{"formula": "indium(III) antimonide-I", "xc": "PBEsol", "remark": "without LO-TO splitting", "top zone-centre optical mode [1/cm]": 173, "experimental value": "highest zone-centre phonon = 180 cm⁻¹ (zinc blende, Raman spectroscopy)"}
{"formula": "Y2Sc3InN6", "sg": "C2/m", "xc": "PBE", "remark": "without LO-TO splitting", "top zone-centre optical mode [1/cm]": 581}